First-principles data

* strontium stannate (space group R$\bar{3}$c, rhombohedral): PET-OMat-S+D3(BJ) (machine-learned potential) volume 13.5 Å^3/atom [experimental value: SrSnO3 (Pnma): volume 13.13 Å³/atom (diffraction)]
* Co2Sn3 (space group P63/mmc): MACE-MPA-0 (machine-learned potential) volume 18.8 Å^3/atom
* Sb$_{2}$STe$_{2}$ (space group R$\bar{3}$m, rhombohedral), nanosheet, N = 2 layers: TM hole effective mass m$_{h}$* harmonically averaged over directions 0.374 m₀
* Sc$_{2}$Sb$_{2}$Se$_{3}$Te$_{3}$ (space group Cm, monoclinic), nanosheet, 1 monolayer: rVV10 hole effective mass m$_{h}$* harmonically averaged over directions 0.210 m₀
* Fe2PtNi (space group I4/mmm), (100) surface, 3.6 Å film: r²SCAN specific surface energy 2.34 J/m^2
* Ti$_{2}$MoMn$_{3}$ (space group P4/mmm, tetragonal): WC density of states within about 0.2 eV of the Fermi energy 0.786 states/eV per atom, maximum atom-resolved spin moment 0.074 μB
* Cd$_{3}$ZnS$_{3}$Se (space group Cm, monoclinic): GGA-PBEsol electron effective mass 0.11 m₀
* Ag$_{2}$Cu$_{4}$AsPS$_{8}$ (space group Pm, monoclinic): PET-OMat-S (machine-learned potential) B$_{0}$ 67 GPa
* PbSn$_{5}$Te$_{6}$ (space group C2/m, monoclinic), (0 1 0) face, slab thickness = 6.7 Å: SCAN work function φ 4.55 eV
* Mo$_{3}$Ir (space group Pm$\bar{3}$n, cubic), Ga-for-Mo substitution, 1 of 24 replaced: PET-OMAD-S (machine-learned potential) substitution energy -0.17 eV
* Nb$_{7}$Mo (space group P4/mmm, tetragonal), neutral missing Nb atom (site 3 of 4), niobium-rich, 32 atoms/cell: vdW-DF-cx (remark: doubtful: it includes the strain energy of another functional's geometry) defect formation enthalpy ΔH$_{f}$ 3.21 eV
* RhCoAl2 (space group Fm-3m), (110) surface, 8.2 Å film: GGA-PBEsol work function φ 4.94 eV